Computed values

As measured, Ba2LaRuO6 (P-1) at ambient pressure has an ordered moment of 1.96 μB (powder, for Ru, neutron diffraction). With PBE0@PBE, we obtain for Ba2LaRuO6 [R-3] (under 10 GPa pressure) a maximum site-projected spin moment of 1.987 Bohr magnetons.
Experiment gives unstrained MgO (periclase, Fm-3m) a bulk modulus of 162.2 GPa (adiabatic, ultrasonic). With MACE-MPA-0 (machine-learned potential), we obtain for magnesia (MgO) [F-43m] (in the unit cell of ZnO) a bulk modulus of 102 GPa.